DFT results

SevenNet-l3i5 (machine-learned potential) gives MgZn2O3 (P3m1) a volume of 12.3 Å³/atom. DFT (PBE) predicts that chalcopyrite ZnGeP2 (I-42d) has a volume of 20.5 Å³/atom. In the lab, it shows a volume of 20.05 Å³/atom (diffraction). DFT (PBE) gives phi-AgIn2 (I4/mcm, #140) a volume of 23.3 Å³/atom. In the lab, it shows a volume of 22.17 Å³/atom (diffraction). SevenNet-l3i5 (machine-learned potential) gives monoclinic MnCoBi3Sb (Pm, #6) (remark: doubtful: it relaxed to a cell whose proportions differ from the given one's by over 8%) a volume of 24.1 Å³/atom. DFT (PBE) gives La4Y2O9 (C2/m) a volume of 15.8 Å³/atom. PBE+D3 predicts that orthorhombic Ba3Sr2CdO6 (Pmmm, #47) has a volume of 18.7 Å³/atom. MACE-MPA-0+D3(BJ) (machine-learned potential) predicts that monoclinic WMo2S6 (Cm, #8) has a volume of 17.6 Å³/atom. PET-OMat-S (machine-learned potential) gives hexagonal cesium magnesium bromide (CsMgBr3) (P63/mmc, #194) a volume of 35.1 Å³/atom.